Q: What does r2SCAN+rVV10 give for a free-standing 2D crystal of ordered GeSb2Se0.5Te3.5 (space group Cm) (1-layer slab)?
A: The cleavage energy Ecl is 0.32 J/m^2.

Q: What does r2SCAN+SOC give for C-site N (NC) (next to 3 Nb and 3 Ti) in Ti3NbAl2C2 (space group P3m1) (1 of 8 replaced) (remark: doubtful: it includes the strain energy of another functional's geometry)?
A: The energy of substitution is -1.60 eV.

Task: estimate the GGA-PBEsol result for the neutral Ti vacancy (VTi) in ordered Hf0.5Ti0.5B (space group P2_1/m) (32-atom supercell, referenced to the pure elements) (remark: doubtful: it includes the strain energy of another functional's geometry).
Answer: E_f 5.16 eV

Task: estimate the r²SCAN result for the (11-20) face of ordered AlP0.5As0.5 (space group R3m) (9.9 Å thick).
Answer: ionization potential 5.77 eV

Task: estimate the HSE06@PBE result for the (1 1 0) face of ordered Ge0.25Si0.75 (space group Cmcm) (d_slab = 12.7 Å, hydrogen termination).
Answer: EA 3.46 eV

Q: What does EAM (force field) give for the (11-20) face of AgCu (space group R-3m) (6.9 Å thick)?
A: The surface energy γ is 1.28 J/m^2.

Task: estimate the LAK result for a neutral Si-on-Hf antisite defect (SiHf) (site 1 of 2) in ordered HfSn0.5Si0.5O4 (space group Cmm2) (24-atom supercell).
Answer: theoretical largest spacing between adjacent energy levels near the Fermi level 3.134 eV and theoretical energy gap between occupied and unoccupied states 3.134 eV

Task: estimate the LDA result for LaMnAs (space group P4/nmm).
Answer: net magnetization 0.32 μB per atom

Task: estimate the GGA-PBE result for the (1 0 1) face of paratellurite (TeO2) (8.1 Å thick).
Answer: ionization potential 6.02 eV

Task: estimate the GGA-PBEsol result for the (1 0 0) face of GaAl2Sb3 (space group Imm2) (8.7 Å thick).
Answer: surface energy γ 0.60 J/m^2

Q: What does GGA-PBE give for the (100) surface of BaSrCuO3 (space group Pmmn) (7.4 Å film)?
A: The surface energy γ is 0.94 J/m^2.

Task: estimate the GGA-PBE result for the (0 0 1) face of cubic ZrN (18.2 Å thick) (remark: doubtful: it includes the strain energy of another functional's geometry).
Answer: surface energy γ 1.28 J/m^2

Q: What does SevenNet-l3i5 (machine-learned potential) give for the neutral O vacancy (VO) (4-fold site) in ordered Zr0.75Ti0.25O2 (space group I-42m) (24-atom supercell, referenced to the pure elements)?
A: The E_f is 5.54 eV.

Q: What does LDA give for In-site Hg (HgIn) (site 1 of 2) in InAl2N3 (space group P3m1) (1 of 8 replaced)?
A: The theoretical largest spacing between adjacent energy levels near the Fermi level is 0.797 eV and the theoretical energy gap between occupied and unoccupied states is 0.000 eV.

Q: What does GGA-PBE give for a sheet of 3R-NbSe2 (space group R3m) (1 layer)?
A: The DOS near EF (about ±0.2 eV) is 0.883 states/eV per atom.

Q: What does GGA-PBE give for the (1 1 0) face of CaF2-type NiSi2 (9.5 Å thick)?
A: The DOS near EF (about ±0.2 eV) is 0.320 states/eV per atom.

Q: What does PBEsol+D3(BJ) give for a neutral Te vacancy (site 6 of 6) in a sheet of Bi2InSbTe6 (20-atom cell, from the pure elements) (remark: doubtful: it includes the strain energy of another functional's geometry)?
A: The E_f is 1.12 eV.

Q: What does GGA-PBE give for a neutral Al-on-V antisite (5-fold site) in AlVC2 (space group P3m1) (32-atom cell, from the pure elements)?
A: The E_f is 0.93 eV.

Q: What does GGA-PBEsol give for a neutral In-on-Ga antisite defect (InGa) in InGaO3 (space group R-3) (40-atom supercell)?
A: The average outward movement of the atoms coordinating the defect site is 0.120 Å and the largest host-atom relaxation distance is 0.157 Å.

Q: What does GGA-PBE give for PdPt5Ge3 (space group Amm2)?
A: The DOS near EF (about ±0.2 eV) is 0.231 states/eV per atom.

Q: What does r²SCAN give for a neutral Al-on-Cu antisite defect (AlCu) in AlCu (space group C2/m) (36-atom supercell) (remark: doubtful)?
A: The DOS near EF (about ±0.4 eV) is 0.316 states/eV per atom.

Q: What does r²SCAN give for the (0001) face of Cu3Sn (space group P6_3/mmc) (6.4 Å thick)?
A: The surface energy γ is 1.08 J/m^2.

Q: What does LDA give for a sheet of WSSe (space group R3m) (2 layers) (remark: doubtful)?
A: The EA is 4.76 eV.

Q: What does GLLB-SC give for a free-standing 2D crystal of MoSeTe (space group P-3m1) (3 monolayers)?
A: The directional harmonic mean hole mass ⟨1/mh*⟩⁻¹ is 0.781 mₑ.

Q: What does PET-OMat-S (machine-learned potential) give for MnGa (space group P213)?
A: The volume per atom is 14.0 Å³ per atom.

Task: estimate the HSE06@PBE result for Sn2SiGeO8 (space group P1).
Answer: theoretical band gap 3.95 eV

Q: What does LDA give for Co3Ni3Sn4TeS3 (space group Cm)?
A: The volume per atom is 15.7 Å³ per atom.

Task: estimate the PET-OMat-S (machine-learned potential) result for D022-TiGa3 (space group I4/mmm).
Answer: volume per atom 15.9 Å³ per atom
Experiment gives it a volume of 15.67 Å³/atom (diffraction).

Q: What does GGA-PBEsol give for the (0001) face of trigonal Te (10.0 Å thick)?
A: The surface energy γ is 0.48 J/m^2.

Q: What does PBEsol+D3 give for a free-standing 2D crystal of ordered GaSe0.25S0.75 (space group Cm) (1-layer slab) (remark: doubtful)?
A: The EA is 3.53 eV.

Task: estimate the LDA result for the neutral Ga vacancy (VGa) (site 1 of 3) in ordered Ga0.5Al0.5N (space group Cm) (36-atom supercell).
Answer: total magnetic moment per cell 3 μ_B and largest on-site spin moment 0.676 μ_B

Task: estimate the GGA-PBE result for Se-site Cl (ClSe) in a sheet of BiSbSeTe2 (1 of 4 replaced) (remark: doubtful).
Answer: total magnetic moment per cell 0.274 μ_B and largest on-site spin moment 0.018 μ_B